DFT results

* Ba<sub>3</sub>Ti<sub>2</sub>PbO<sub>9</sub> (Amm2), neutral barium vacancy (site 2 of 2), 30-atom host supercell: r2SCAN+rVV10 computed largest spacing between adjacent energy levels near the Fermi level 0.859 eV, computed HOMO-LUMO energy gap ΔE<sub>HL</sub> 0.000 eV
* Ag<sub>2</sub>Ga<sub>2</sub>STe<sub>3</sub> (C2), neutral sulfur antisite on the tellurium site (site 1 of 2), 32-atom host supercell: DFT-r2SCAN computed largest spacing between adjacent energy levels near the Fermi level 0.884 eV, computed HOMO-LUMO energy gap ΔE<sub>HL</sub> 0.884 eV
* Ba<sub>2</sub>SrIn<sub>2</sub>As<sub>4</sub> (P-1), antimony incorporated on the arsenic sublattice (3-fold site), 1 of 16 replaced: DFT-r2SCAN computed largest spacing between adjacent energy levels near the Fermi level 0.496 eV, computed HOMO-LUMO energy gap ΔE<sub>HL</sub> 0.496 eV
* cubic SrTiO3 (Pm-3m), Co substituting for Ti, 1 in 8: PBEsol+U+SOC (remark: doubtful: the cell's symmetry or starting geometry may have kept it from a lower structure) computed largest spacing between adjacent energy levels near the Fermi level 0.273 eV, computed HOMO-LUMO energy gap ΔE<sub>HL</sub> 0.273 eV; vs experiment: undoped SrTiO3 (Pm-3m): band gap 3.2 eV (298 K)
* MgZn<sub>2</sub>O<sub>3</sub> (Pm), neutral magnesium vacancy (site 2 of 2), 24-atom host supercell: r2SCANh computed largest spacing between adjacent energy levels near the Fermi level 1.798 eV, total spin moment m<sub>s</sub> of the cell 2 Bohr magnetons, largest local magnetic moment (spin contribution) 0.464 Bohr magnetons; vs experiment: MgZn2O3 (alloy, P63mc): band gap 3.99 eV (film, optical transmission)
* Li4Sr3Si2N6 (C2/m), neutral Si vacancy, 45-atom cell: DD-r2SCANH (remark: doubtful) computed largest spacing between adjacent energy levels near the Fermi level 0.817 eV
* SnAg<sub>2</sub>BeSe<sub>4</sub> (I-4, No. 82), bismuth incorporated on the selenium sublattice, 1 in 16: EV93 computed largest spacing between adjacent energy levels near the Fermi level 0.312 eV, computed HOMO-LUMO energy gap ΔE<sub>HL</sub> 0.312 eV
* Rb3RhH6 (Fm-3m), Sr substituting for Rb (6-fold site), 1 in 12: DFT-HSE06 computed largest spacing between adjacent energy levels near the Fermi level 3.389 eV, computed HOMO-LUMO energy gap ΔE<sub>HL</sub> 0.000 eV
* Cd<sub>3</sub>PCl<sub>3</sub> (Pm), zinc incorporated on the cadmium sublattice (site 2 of 3), 1 of 12 replaced: B3LYP computed largest spacing between adjacent energy levels near the Fermi level 2.175 eV, computed HOMO-LUMO energy gap ΔE<sub>HL</sub> 2.175 eV; vs experiment: undoped Cd3PCl3 (phase not stated): optical gap 2.7 eV (UV-visible absorption)
* In<sub>3</sub>Ga<sub>2</sub>AlAs<sub>6</sub> (Pm), bismuth incorporated on the arsenic sublattice (site 4 of 6), 1 of 24 replaced: DFT-HSE06 computed largest spacing between adjacent energy levels near the Fermi level 0.408 eV, computed HOMO-LUMO energy gap ΔE<sub>HL</sub> 0.408 eV
* MgZn<sub>6</sub>O<sub>7</sub> (Imm2): DFT-HSE06 computed largest spacing between adjacent energy levels near the Fermi level 2.660 eV, computed HOMO-LUMO energy gap ΔE<sub>HL</sub> 2.660 eV
* KNa<sub>2</sub>YCl<sub>6</sub> (R3): DFT-HSE06 computed largest spacing between adjacent energy levels near the Fermi level 6.810 eV, computed HOMO-LUMO energy gap ΔE<sub>HL</sub> 6.810 eV
* CaSnN2 (I-42d, tetragonal), O substituting for N, 1 in 16: DFT-HSE06 computed largest spacing between adjacent energy levels near the Fermi level 2.076 eV, computed HOMO-LUMO energy gap ΔE<sub>HL</sub> 0.000 eV; vs experiment: undoped CaSnN2 (R-3m): band gap 2.3 eV (UV-vis diffuse reflectance)
* Pb<sub>2</sub>CdS<sub>3</sub> (P-3m1): DFT-PBEsol computed largest spacing between adjacent energy levels near the Fermi level 0.632 eV, computed HOMO-LUMO energy gap ΔE<sub>HL</sub> 0.632 eV
* Mg<sub>2</sub>ZnAs<sub>2</sub> (P3m1): B3LYP computed largest spacing between adjacent energy levels near the Fermi level 1.564 eV, computed HOMO-LUMO energy gap ΔE<sub>HL</sub> 1.564 eV
* La3FeO6 (Cmc21): DFT (LDA) computed largest spacing between adjacent energy levels near the Fermi level 1.643 eV, computed HOMO-LUMO energy gap ΔE<sub>HL</sub> 1.643 eV